DFT results

Q: What does LDA give for beta-Ge₃N₄(0001) surface (7.7 Å film)?
A: The theoretical Eg (direct) is 0.808 eV.

Q: What does PBE+D3(BJ) give for a neutral Mg vacancy (next to 2 P and 2 Se) in Mg4P2Se (space group P4/mmm) (28-atom cell)?
A: The average DOS within approximately ±0.4 eV of the Fermi level is 0.450 states/eV per atom.

Q: What does PBE give for HfSi2 (space group Fddd)?
A: The lattice parameter a is 5.058 Å, the b-axis lattice constant is 8.631 Å, the lattice parameter c is 8.921 Å, the mass density is 8.003 g/cc, the ⟨dNN⟩ is 2.642 Å and the mean separation ⟨d⟩ between hafnium and its 10 closest neighbors is 2.816 Å.
In the lab, HfSi2 (Cmcm) shows a density of 8.03 g/cm³ (theoretical density).

Q: What does LAK give for triclinic Si₄Ge₃Sn (space group P1)?
A: The theoretical largest eigenvalue gap in the neighborhood of the Fermi level is 0.734 eV and the theoretical ε(lowest unoccupied) − ε(highest occupied) is 0.734 eV.

Task: estimate the PBEsol result for In4GaSb2As3 (space group Cm).
Answer: cell volume per atom 29.5 Å3/atom

Q: What does PBEsol give for trigonal MgZnO₂(11-20) surface (space group P3m1) (9.8 Å film)?
A: The ionization energy is 5.76 eV.

Task: estimate the PBE+D3(BJ) result for a nanosheet of 4H-CdI₂ (1 layer).
Answer: conduction band minimum below the vacuum level 3.83 eV

Q: What does PBE give for the (11-20) surface of PtSTe (space group P3m1) (5.8 Å film) (remark: doubtful)?
A: The average DOS within approximately ±0.2 eV of the Fermi level is 0.347 states/eV per atom.

Q: What does PBE give for trigonal TiTaAlC (space group P-3m1)?
A: The lattice parameter a is 3.079 Å and the lattice parameter c is 13.86 Å.

Task: estimate the LDA result for rhombohedral InAlPSb(11-20) surface (space group R3m) (4.2 Å film).
Answer: ⟨dNN⟩ 2.438 Å, film thickness t from the outermost nuclear positions 3.186 Å and minimum interatomic distance 2.289 Å

Q: What does PBE+D3 give for rhombohedral GaAlO₃(11-20) surface (space group R3c) (4.9 Å film)?
A: The theoretical Eg (direct) is 2.046 eV.
Experiment gives GaAlO3 (alloy, R-3c) a band gap of 6.45 eV (film, XPS energy-loss onset).

Task: estimate the PBEsol result for tetragonal Mg₃Cu₂As₂Te (space group P4/mmm).
Answer: average DOS within approximately ±0.4 eV of the Fermi level 0.322 states/eV per atom

Q: What does PBE give for the (010) surface of β-Ga2Se3 (space group Cc) (17.5 Å film)?
A: The conduction band minimum below the vacuum level is 3.90 eV.

Q: What does PBE give for orthorhombic IrIn₂(010) surface (space group Fddd) (5.0 Å film)?
A: The γ_surf is 0.91 J m-2.

Q: What does PBE give for trigonal W₂Ag(11-20) surface (space group P-3m1) (9.3 Å film)?
A: The average DOS within approximately ±0.2 eV of the Fermi level is 0.899 states/eV per atom.

Q: What does PBE give for orthorhombic Li₂CuO₂ (space group Immm)?
A: The lattice parameter a is 2.905 Å, the b-axis lattice constant is 3.721 Å, the lattice parameter c is 9.325 Å, the mass density is 3.606 g/cc, the ⟨dNN⟩ is 1.962 Å and the minimum interatomic distance is 1.957 Å.
Experimentally, it has a = 3.659, b = 2.863, c = 9.395 Å (powder XRD, on the paper's own axes) and a density of 3.68 g/cm³ (single crystal, X-ray diffraction).